{"compound": "HfPd2Au", "space_group": "I4/mmm, No. 139", "method": "rVV10", "density of states within about 0.2 eV of the Fermi energy [states/eV per atom]": 0.329, "average vF [10⁵ m/s]": 6.021}
{"compound": "TiPt4Al", "space_group": "Cmmm", "system": "+3% biaxial strain in the (001) plane, other dimensions held", "method": "PBEsol+DMFT", "long-time d-shell moment in the paramagnet (maximum over sites) [Bohr magnetons]": 0.066, "largest instantaneous d-shell magnetic moment [Bohr magnetons]": 1.524, "quasiparticle mass enhancement factor m*/mb": 1.044}
{"compound": "WPtAu", "space_group": "I4mm, No. 107", "system": "fixed WPtNi cell", "method": "r2SCAN", "density of states within about 0.2 eV of the Fermi energy [states/eV per atom]": 0.422, "average vF [10⁵ m/s]": 6.685, "ħω_p (directional average) [eV]": 6.625, "in-plane Drude plasma frequency [eV]": 7.113, "bulk resistivity × MFP, directional mean [10⁻¹⁶ Ω m²]": 8.792, "(ρλ)_ab [10⁻¹⁶ Ω m²]": 7.726}
{"compound": "Rb2CsKAg4S4", "space_group": "C2/m, No. 12", "system": "biaxial ε∥ = +1%, (100) plane", "method": "PBEsol", "remark": "without LO-TO splitting", "highest Γ-point phonon frequency [cm⁻¹]": 267}
{"compound": "Na2TiCrS4", "space_group": "P2/m, No. 10", "system": "fixed Na2TiCrSe4 cell", "method": "PBEsol", "remark": "without LO-TO splitting", "highest Γ-point phonon frequency [cm⁻¹]": 295}
{"compound": "AlSBr", "space_group": "Pmn21, No. 31", "system": "fixed GaSBr cell", "method": "rVV10", "lowest optical-branch frequency at the BZ center (negative for an imaginary mode) [cm⁻¹]": 47.09}
{"compound": "VW2S4", "space_group": "C2/m, No. 12", "method": "r2SCAN+D3(BJ)", "density of states within about 0.2 eV of the Fermi energy [states/eV per atom]": 0.295, "degree of spin polarisation around EF [%]": 15.18, "largest local magnetic moment (spin contribution) [Bohr magnetons]": 2.283}
{"compound": "In5NP2As2", "space_group": "R3m, No. 160", "method": "r2SCAN50", "volume [Å3/atom]": 24}
{"compound": "AgBS2", "space_group": "I-42d, No. 122", "method": "r2SCAN+D4", "static dielectric constant": 9}
{"compound": "TiAuZn2", "space_group": "P4/mmm", "method": "BLYP", "volume [Å3/atom]": 17}
{"compound": "L10 VPt", "system": "biaxial ε∥ = +1.5%, (100) plane", "method": "HSE06", "volume [Å3/atom]": 14, "experiment": "unstrained VPt (P4/mmm): volume 14.08 Å³/atom (diffraction)"}
{"compound": "Cd2Si2P3Sb", "space_group": "C2, No. 5", "method": "PBEsol", "remark": "without LO-TO splitting", "highest Γ-point phonon frequency [cm⁻¹]": 465}
{"compound": "niobium monosulfide", "space_group": "P-6m2, No. 187", "system": "(10-10)-plane biaxial strain: +2%, cell clamped out of plane", "method": "r2SCAN", "density of states within about 0.2 eV of the Fermi energy [states/eV per atom]": 0.648, "average vF [10⁵ m/s]": 5.497, "elastic strain energy [meV/atom]": 17.13, "average in-plane stress (tensile positive) [GPa]": 8.358}
{"compound": "ZnGa2SnN4", "space_group": "I-42m, No. 121", "method": "PET-MAD-S 1.6+D3(BJ) (machine-learned potential)", "formation enthalpy [eV/atom]": -0.4}
{"compound": "Y2NBi", "space_group": "P4/nmm, No. 129", "method": "PBEsol", "remark": "without LO-TO splitting", "highest Γ-point phonon frequency [cm⁻¹]": 504}
{"compound": "Sr2F2ClBr", "space_group": "P4mm, No. 99", "method": "PBEsol", "bulk modulus B [GPa]": 48}